Computed values

HSE06@PBE run on hexagonal BN (boron nitride) [P6̄m2, no. 187], (0001) in-plane biaxial strain of -1% finished: calculated direct gap E_g,dir = 5.919 eV; vs lab value: BN (hexagonal (layered), P63/mmc): smallest direct gap = 6.42 eV (film, 300 K, photocurrent excitation spectroscopy)
PBE0@PBE run on antifluorite beryllium carbide finished: calculated direct gap E_g,dir = 5.749 eV
HSE06 run on wurtzite ZnS [P63mc] finished: calculated direct gap E_g,dir = 3.550 eV; vs lab value: band gap = 3.91 eV (2H, 2 K, gap at Gamma)
GW (G0W0@PBE) run on zinc-blende GaAs [F-43m], -2.4% uniaxial strain along [110] finished: calculated direct gap E_g,dir = 1.145 eV; vs lab value: unstrained GaAs (F-43m): band gap = 1.42 eV (300 K, bulk)
HSE06@PBE run on vacancy-ordered double perovskite Cs2SnCl6 [Fm-3m], at 4.5 GPa finished: calculated direct gap E_g,dir = 3.597 eV; vs lab value: Cs2SnCl6 (vacancy-ordered double perovskite, Fm-3m) at ambient pressure: band gap = 3.9 eV
HSE06 run on zinc-blende cadmium telluride, (110) in-plane biaxial strain of -1% finished: calculated direct gap E_g,dir = 1.318 eV; vs lab value: unstrained CdTe (F-43m): band gap = 1.45 eV (298 K)
GLLB-SC run on NaSbF6 [Fm-3m] finished: calculated direct gap E_g,dir = 9.663 eV
PBEsol run on ScAgSe2 [P-3m1] finished: calculated direct gap E_g,dir = 0.962 eV
HSE06@PBE run on tetragonal ordered CdS₀.₅Te₀.₅ [P4̄m2, no. 115], (001) in-plane biaxial strain of +1.5% finished: calculated direct gap E_g,dir = 1.280 eV
PBEsol run on cubic KNa₂Sb [Fm3̄m, no. 225] finished: calculated direct gap E_g,dir = 0.775 eV; vs lab value: band gap = 1.0 eV
HSE06@PBE run on CsAu [Pm-3m], +1.6% biaxial strain in the (110) plane finished: calculated direct gap E_g,dir = 1.525 eV
HSEsol run on tetragonal PtS (platinum(II) sulfide) [P4₂/mmc, no. 131] finished: calculated direct gap E_g,dir = 1.747 eV; vs lab value: band gap = 0.64 eV (thermal gap)
PBE0 run on zinc-blende BP [F-43m] finished: calculated direct gap E_g,dir = 5.069 eV; vs lab value: BP (F-43m): smallest direct gap = 4.25 eV (film, photo- and electroreflectance)
HSE06@PBE run on NaCl-type strontium oxide, (001) in-plane biaxial strain of -2% finished: calculated direct gap E_g,dir = 4.960 eV; vs lab value: unstrained SrO (NaCl type, Fm-3m): smallest direct gap = 5.79 eV (single crystal, 2 K, direct gap at X point)
HSE06 run on tetragonal lead titanate, +2.4% biaxial strain parallel to (001), zero out-of-plane strain finished: calculated direct gap E_g,dir = 3.621 eV
PBE0 run on B3 zinc oxide, -4.5% uniaxial deformation along [111] finished: calculated direct gap E_g,dir = 3.054 eV; vs lab value: unstrained ZnO (zinc blende, F-43m): band gap = 3.27 eV